Q: What does r2SCAN meta-GGA give for orthorhombic tridymite (SiO2) (C2221) (uniaxial strain ∥ [100]: -0.8%) (remark: without LO-TO splitting)?
A: The highest Γ-point phonon frequency is 1258 1/cm.
In the lab, unstrained SiO2 (rutile (stishovite), P42/mnm) shows a highest zone-centre phonon of 967 cm⁻¹ (Raman scattering).